Calculated properties

When Mn2B (dimanganese boride) (#140) (at 8 GPa) is calculated with DFT-PBEsol, the V/N is 8.3 Å³/atom. Experiment gives Mn2B (I4/mcm) at ambient pressure a volume of 9.29 Å³/atom (diffraction).